{"compound": "(110)-oriented Gd2Ni2Zn surface", "space_group": "P4/mbm", "method": "r²SCAN", "surface energy [J/m²]": 1.28}
{"compound": "ordered CdTe0.2Se0.8", "space_group": "P3m1", "system": "P(i) defect", "method": "the study of a defect (r2SCAN+rVV10, against HSE06's band edges)", "defect's formation energy in mid-gap, under the growth that favours it [eV]": 2.36, "interstitial's formation energy in mid-gap, from its element [eV]": 2.36}
{"compound": "(10-11)-oriented Bi3Sb surface", "space_group": "R-3m", "method": "r2SCAN+rVV10", "remark": "perhaps lowered by a distortion", "surface energy [J/m²]": 0.39}
{"compound": "(11-22)-oriented La5Ge3 surface", "space_group": "P6_3/mcm", "method": "r²SCAN", "work function [eV]": 2.95}
{"compound": "BaZnO2 (barium zinc oxide)", "space_group": "Cmcm", "method": "r²SCAN", "bulk modulus [GPa]": 101}
{"compound": "ordered Mg0.5Hg0.5Se", "space_group": "Pmn2_1", "method": "r²SCAN", "energy of formation [eV per atom]": -0.85}
{"compound": "famatinite-type In0.75Ga0.25As", "space_group": "I-42m", "method": "r2SCAN+rVV10", "volume [Å³ per atom]": 26.6}
{"compound": "AgCuAl2Te4", "space_group": "I-4", "method": "HSE06", "theoretical band gap [eV]": 2.07}
{"compound": "α-CaAlF5", "space_group": "C2/c", "method": "HSEsol", "theoretical least direct gap [eV]": 9.63, "density [g/cm³]": 2.99, "energy above competing phases [meV/atom]": -1}
{"compound": "Sr2GaGeP", "space_group": "Cmc21", "method": "HSE06", "energy of formation [eV per atom]": -0.73}
{"compound": "NiTiTeO6", "space_group": "P-31c", "method": "r2SCAN+U", "density [g/cm³]": 5.56, "energy above competing phases [meV/atom]": 56}
{"compound": "(10-14)-oriented Hf2Mn3Ni surface", "space_group": "R-3m", "method": "r²SCAN", "surface energy [J/m²]": 2.24}
{"compound": "Hg2GeSiP4", "space_group": "I-4", "system": "face: (1 1 0)", "method": "a search for surface states (r2SCAN)", "theoretical gap at the face [eV]": 0.82}
{"compound": "Rb2HgO2", "space_group": "I4/mmm", "method": "r²SCAN", "density [g/cm³]": 5.50, "energy above competing phases [meV/atom]": -248, "cohesive energy [eV/atom]": 2.68}
{"compound": "AgMg15Si16O48", "space_group": "Cmm2", "method": "HSE06", "theoretical band gap [eV]": 1.89}
{"compound": "Al7CrRu8O32", "space_group": "P-1", "method": "r²SCAN", "volume [Å³ per atom]": 9.8}
{"compound": "FeCoSi", "space_group": "P-3m1", "system": "(10-10) surface", "method": "r²SCAN", "work function [eV]": 5.03}
{"compound": "TiMnPt2", "space_group": "P4/mmm", "method": "r²SCAN", "volume [Å³ per atom]": 15.1}
{"compound": "wurtzite aluminium nitride", "space_group": "P6_3mc", "system": "Mn(Al) defect", "method": "r2SCAN, against HSE06's band edges", "defect's donor level, below the conduction-band bottom [eV]": 3.76, "defect's acceptor level, above the valence-band top [eV]": 2.71, "defect's deepest level, from the nearer band edge [eV]": 2.71}
{"compound": "Ag2GaBSe4", "space_group": "I-4", "method": "TASK", "theoretical band gap [eV]": 1.99}
{"compound": "LiSbF6 (lithium antimony hexafluoride)", "space_group": "Fm-3m", "method": "HSE06", "theoretical band gap [eV]": 7.61}
{"compound": "Sr2TeF2", "space_group": "I4/mmm", "method": "r²SCAN", "shear modulus [GPa]": 27, "Young's modulus [GPa]": 68}
{"compound": "BaMgF4 (barium magnesium tetrafluoride)", "space_group": "Cmcm", "method": "a hybrid's calculation of manganese's light (HSE06 ΔSCF on r2SCAN+U's structure, scaled to measurement)", "energy of Mn²⁺'s emission [eV]": 1.884}
{"compound": "TiSnS2", "space_group": "R-3m", "system": "V(Sn)^{0} defect", "method": "r²SCAN", "change of the net moment by a vacancy [μB]": 0.00}
{"compound": "paraelectric lithium metaniobate", "method": "r2SCAN+rVV10", "mean electron mass [electron masses]": 0.66}
{"compound": "PuPt", "space_group": "Cmcm", "method": "r²SCAN", "density [g/cm³]": 15.74, "energy above competing phases [meV/atom]": -64, "cohesive energy [eV/atom]": 5.52, "states at Fermi level [per eV per atom]": 0.85}
{"compound": "Mo2OsB2", "space_group": "Pnnm", "method": "r²SCAN", "theoretical band gap [eV]": 0.00}
{"compound": "Au3Sn4", "space_group": "R-3m", "method": "r2SCAN+rVV10", "elongation of the equilibrium shape": 1.09, "flatness of the equilibrium shape": 1.01, "mean surface energy of the equilibrium shape [J/m²]": 0.726, "formation energy of a 5 nm particle [eV per atom]": 0.030, "sphericity of the equilibrium shape": 0.95}
{"compound": "AgInW2O8 (silver indium tungsten oxide)", "space_group": "P2/c", "method": "r²SCAN", "density [g/cm³]": 7.89, "energy above competing phases [meV/atom]": -23, "cohesive energy [eV/atom]": 5.64}
{"compound": "HgWO4", "space_group": "C2/c", "system": "(110) surface", "method": "the study of adsorption in HSE06 (starting from r2SCAN's structures)", "adsorption energy of OH by HSE06 [eV]": 2.24}
{"compound": "Tl2SnSe4", "space_group": "P2_1/c", "method": "HSE06", "theoretical band gap [eV]": 2.03}
{"compound": "SrNi2(AsO4)2", "space_group": "R-3", "method": "r2SCAN+U", "energy of a vacancy of O in a face [eV]": 2.62}